Calculated properties

formula	space group	case	theory	result	lab value
CdSnP2	P3m1	+1.5% uniaxial strain along [11-20], other dimensions held	DFT (PBEsol)	D(E) averaged from about 0.2 eV below to about 0.2 eV above EF 0.163 states/eV per atom; ⟨vF⟩ 2.867 10⁵ m/s; energy difference ΔE with respect to the unstrained lattice 1.372 meV atom⁻¹; uniaxial stress (+ tensile, − compressive) 1.328 GPa	-
Al2PAs	R3m	-	PET-OMAD-S (machine-learned potential)	wavenumber of the lowest-lying optical phonon at the Brillouin zone centre (negative if imaginary) 79.63 cm^-1	-
α-CsSnI₃	Pm3̄m	-	DFT (PBEsol)	G_VRH 8.35 GPa; Hill-averaged Young's modulus 21.74 GPa; elastic modulus C11 45.37 GPa; elastic modulus C12 4.74 GPa; elastic modulus C44 4.15 GPa; VRH Poisson's ratio 0.302	-
tetragonal Y₂Se₂Te	I4̄m2	-	mBJ	electron effective mass m* 0.31 m0	-
C15 ScAl₂	Fd3̄m	uniaxial strain ε = -0.75% along [111]	DFT (PBEsol)	a 7.516 Å; density 3.096 g/cc; mean nearest-neighbour distance 2.800 Å; shortest Sc nearest-neighbour distance 3.102 Å; longest Sc bond length in the first coordination shell 3.260 Å; average transverse strain 0.155 %	unstrained ScAl2 (Fd-3m): a = 7.58 Å (powder XRD), density = 3.017 g/cm³ (X-ray density)
orthorhombic LiCuCl₂	Pmn2₁	-	DFT (PBEsol)	a 3.806 Å; b-axis lattice constant 6.516 Å; c 6.209 Å; density 3.050 g/cc; mean nearest-neighbour distance 2.301 Å	-
orthorhombic Co₂SnO₄	Imma	in the unit cell of Co₂RuO₄	DFT (PBE)	largest on-site spin moment 2.360 Bohr magnetons	unstrained Co2SnO4 (alloy, Fd-3m): ordered moment = 1.97 μB (for Co, 1.6 K, neutron powder diffraction)
monoclinic HfVNb₂N₄	P2/m	-	DFT (LDA)	density 9.703 g/cc; mean nearest-neighbour distance 2.135 Å; a 5.258 Å; b-axis lattice constant 3.050 Å; c 5.334 Å; conventional unit cell angle β 109.4 degrees	-